[r²SCAN+rVV10] La8NSe4S3 (R-3m): volume = 26 Å³/atom
[r²SCAN] HfPd8 (I4/mmm): volume = 15 Å³/atom
[r²SCAN] MgInGaSn (F-43m): volume = 23 Å³/atom
[r²SCAN] CaMgGa2 (P4/mmm): volume = 21 Å³/atom
[r²SCAN] YMg2Ag2 (P-3m1): volume = 23 Å³/atom
[r²SCAN] Eu2O2(SO4) (C2/c): volume = 12 Å³/atom [measured: volume = 12.36 Å³/atom (diffraction)]
[r²SCAN] Au8GaSi2 (C2/m): volume = 18 Å³/atom
[r²SCAN] KGd2CuMo4O16 (C2/c): volume = 13 Å³/atom [measured: volume = 13.63 Å³/atom (diffraction)]
[r²SCAN+U+rVV10] Cs3NaTi2Cl9 (C2/m): volume = 27 Å³/atom
[r²SCAN] Y2CuAl (Amm2): volume = 23 Å³/atom
[r²SCAN+rVV10] BaCaBr4 (P2/c): volume = 35 Å³/atom
[r²SCAN] Sr3Ru4O12 (I4/mmm): volume = 12 Å³/atom
[r²SCAN] Ir2AuZn3 (Cmmm): volume = 14 Å³/atom
[r²SCAN] BaMgAu (P4/nmm): volume = 30 Å³/atom
[r²SCAN] Rb4AmF10 (C2/m): volume = 20 Å³/atom
[r²SCAN] LaIn5Al (P4/mmm): volume = 26 Å³/atom